First-principles data

LDA run on WTaO4 (space group Cmmm, orthorhombic) finished: near-Fermi-level density of states (DOS, window half-width ≈ 0.2 eV) = 0.445 states/eV per atom
PBE run on FeVB2 (space group Amm2, orthorhombic), (0 1 0) surface, 9.0 Å thick film finished: near-Fermi-level density of states (DOS, window half-width ≈ 0.2 eV) = 0.644 states/eV per atom, spin polarization near EF = -1.06 %, largest local magnetic moment (spin contribution) = 1.797 μ_B
PBE run on RuO2 (space group P42/mnm), (100) surface, 6.7 Å film finished: near-Fermi-level density of states (DOS, window half-width ≈ 0.2 eV) = 0.702 states/eV per atom
PBE run on Nb, (1 1 1) surface, 13.2 Å thick film finished: near-Fermi-level density of states (DOS, window half-width ≈ 0.2 eV) = 1.250 states/eV per atom
PBE run on Au, (0 0 1) surface, 8.2 Å thick film finished: near-Fermi-level density of states (DOS, window half-width ≈ 0.2 eV) = 0.284 states/eV per atom
PBE run on orthorhombic PtGe, (0 1 0) surface, 9.2 Å thick film finished: near-Fermi-level density of states (DOS, window half-width ≈ 0.2 eV) = 0.451 states/eV per atom
PBEsol run on hcp Y, (11-20) surface, 9.0 Å thick film finished: near-Fermi-level density of states (DOS, window half-width ≈ 0.2 eV) = 1.950 states/eV per atom
r2SCAN run on TiTa2C3 (space group I4/mmm, tetragonal) finished: near-Fermi-level density of states (DOS, window half-width ≈ 0.2 eV) = 0.292 states/eV per atom
LDA run on ordered Hf0.75Zr0.25N (space group R-3m, rhombohedral), (11-20) surface, 4.8 Å thick film finished: near-Fermi-level density of states (DOS, window half-width ≈ 0.2 eV) = 0.677 states/eV per atom
PW91 run on AgCu2Sn (space group Pmmn) finished: near-Fermi-level density of states (DOS, window half-width ≈ 0.2 eV) = 0.252 states/eV per atom
RPBE run on NiCoGe2 (space group Pmn21, orthorhombic), (0 1 0) surface, 5.3 Å thick film finished: near-Fermi-level density of states (DOS, window half-width ≈ 0.2 eV) = 1.056 states/eV per atom
PBE run on CuAgGeSe3 (space group Cm, monoclinic) finished: near-Fermi-level density of states (DOS, window half-width ≈ 0.2 eV) = 0.165 states/eV per atom
WC run on WZrC2 (space group P-6m2, hexagonal), (11-20) surface, 7.6 Å thick film finished: near-Fermi-level density of states (DOS, window half-width ≈ 0.2 eV) = 0.495 states/eV per atom
r2SCAN run on Zr2CSi (space group Pmc21, orthorhombic) finished: near-Fermi-level density of states (DOS, window half-width ≈ 0.2 eV) = 0.232 states/eV per atom
r2SCAN run on PdCo (space group C2/m, monoclinic) finished: near-Fermi-level density of states (DOS, window half-width ≈ 0.2 eV) = 0.853 states/eV per atom, average Fermi velocity = 3.469 10⁵ m/s, spin polarization near EF = -72.13 %, largest local magnetic moment (spin contribution) = 2.108 μ_B; vs experiment: PdCo (phase not stated): ordered moment 2 μB (for Co, neutron diffraction)
PBEsol run on Mo2Nb (space group P-3m1, trigonal), (10-10) surface, 13.1 Å thick film (remark: doubtful: the cells may differ in a second way, such as a distortion that only some of them made, so their differences needn't come from the stated change) finished: near-Fermi-level density of states (DOS, window half-width ≈ 0.2 eV) = 0.906 states/eV per atom
r2SCAN run on Ag2Sr (space group Imma, orthorhombic) finished: near-Fermi-level density of states (DOS, window half-width ≈ 0.2 eV) = 0.338 states/eV per atom
PBE+D3(BJ) run on WTaS4 (space group Cm, monoclinic) finished: near-Fermi-level density of states (DOS, window half-width ≈ 0.2 eV) = 0.406 states/eV per atom
PBE run on PtPdSi (space group I-4m2), (100) surface, 4.0 Å film finished: near-Fermi-level density of states (DOS, window half-width ≈ 0.2 eV) = 0.444 states/eV per atom
PBEsol run on AuAl, (100) film, about 13 Å thick finished: near-Fermi-level density of states (DOS, window half-width ≈ 0.2 eV) = 0.273 states/eV per atom
r2SCAN run on Al3Ag2 (space group C2/m, monoclinic), (0 0 1) surface, 15.0 Å thick film finished: near-Fermi-level density of states (DOS, window half-width ≈ 0.2 eV) = 0.374 states/eV per atom
AM05 run on BiInZnNi (space group P3m1, trigonal), (11-20) surface, 8.6 Å thick film finished: near-Fermi-level density of states (DOS, window half-width ≈ 0.2 eV) = 0.604 states/eV per atom
PBEsol run on MoFe2B4 (space group Immm) finished: near-Fermi-level density of states (DOS, window half-width ≈ 0.2 eV) = 0.531 states/eV per atom, spin polarization near EF = -62.03 %, largest local magnetic moment (spin contribution) = 0.716 μ_B
MS2 run on Al, (1 1 1) surface, 11.6 Å thick film finished: near-Fermi-level density of states (DOS, window half-width ≈ 0.2 eV) = 0.420 states/eV per atom
optB88-vdW run on MoGeSi (space group I4mm, tetragonal), (1 1 0) surface, 6.9 Å thick film finished: near-Fermi-level density of states (DOS, window half-width ≈ 0.2 eV) = 0.686 states/eV per atom
r2SCAN run on WZrN2 (space group P-6m2, hexagonal), (11-20) surface, 7.3 Å thick film finished: near-Fermi-level density of states (DOS, window half-width ≈ 0.2 eV) = 0.290 states/eV per atom
r2SCAN run on rock-salt GeC (space group Fm-3m), (001) surface, 6.5 Å film finished: near-Fermi-level density of states (DOS, window half-width ≈ 0.2 eV) = 0.422 states/eV per atom
PBEsol run on ordered Zr0.5Ti0.5N (space group C2/m, monoclinic), (0 1 0) surface, 14.0 Å thick film finished: near-Fermi-level density of states (DOS, window half-width ≈ 0.2 eV) = 0.389 states/eV per atom
PBEsol run on L10 PtCo (space group P4/mmm, tetragonal) finished: near-Fermi-level density of states (DOS, window half-width ≈ 0.2 eV) = 1.090 states/eV per atom, average Fermi velocity = 3.950 10⁵ m/s, spin polarization near EF = -62.47 %, largest local magnetic moment (spin contribution) = 1.838 μ_B; vs experiment: ordered moment 1.7 μB (for Co, on a powder)
PBEsol run on rock-salt NbC, (0 0 1) surface, 4.4 Å thick film finished: near-Fermi-level density of states (DOS, window half-width ≈ 0.2 eV) = 0.355 states/eV per atom
LDA run on D023 Al3Zr finished: near-Fermi-level density of states (DOS, window half-width ≈ 0.2 eV) = 0.269 states/eV per atom
AM05 run on CaF2-type CoSi2, (1 1 1) surface, 6.2 Å thick film finished: near-Fermi-level density of states (DOS, window half-width ≈ 0.2 eV) = 0.563 states/eV per atom